Crystal & Space group & Method & Atomic volume [Å³/atom] & measured \\
\hline
GaInZn2O5 & No. 194 & DFT-HSE06 & 11.8 & - \\
In2Mg2Ba & No. 139 & r²SCAN+rVV10 & 29.5 & - \\
NaTe3 & No. 129 & r²SCAN+rVV10 & 31.5 & - \\
PdNa2As2 & No. 63 & DFT-r2SCAN & 22.8 & - \\
BiBeHBO4(OH) & Cc & r²SCAN+rVV10 & 9.3 & - \\
HfTe3 & No. 59 & rev-vdW-DF2 & 29.1 & - \\
NaZrIn2 & P4/mmm & DFT-PBE & 24.2 & - \\
Ti2CN & Fd-3m & DFT-r2SCAN & 9.8 & - \\
UO2Br2 & No. 139 & r²SCAN+D4 & 26.7 & - \\
YI & No. 166 & r²SCAN+rVV10 & 35.4 & - \\
Mg5Na4Se5Cl4 & No. 59 & DFT-r2SCAN & 21.1 & - \\
TiK2Si3O9 & No. 176 & DFT-r2SCAN & 13.2 & volume = 13.16 Å³/atom (diffraction) \\
GeO2 & I41/amd & DFT-r2SCAN & 10.3 & GeO2 (P42/mnm): volume = 9.23 Å³/atom (diffraction) \\
Li7NBr4 & No. 71 & r²SCAN+rVV10 & 18.3 & - \\
BiBr3 & No. 71 & r²SCAN+D4 & 35.0 & BiBr3 (C2/m): volume = 36.37 Å³/atom (diffraction) \\
Li2Mg2In & R-3m & DFT-r2SCAN & 19.6 & - \\
Y2CF2 & P-3m1 & DFT-r2SCAN & 14.7 & - \\
ZrHf2S & No. 187 & DFT-r2SCAN & 20.5 & - \\
YTe2 & P4/nmm & vdW-DF-cx & 28.4 & - \\
BiNa3S4 & No. 217 & DFT-r2SCAN & 23.6 & - \\
ZnCN2 & No. 166 & DFT-HSE06 & 10.8 & ZnCN2 (I-42d): volume = 13.16 Å³/atom (293 K, diffraction) \\
PON & No. 33 & DFT-HSE06 & 12.7 & - \\
Tl2SbF5 & No. 99 & vdW-DF-cx & 24.3 & - \\
Zn2Sc & No. 74 & DFT-r2SCAN & 17.1 & - \\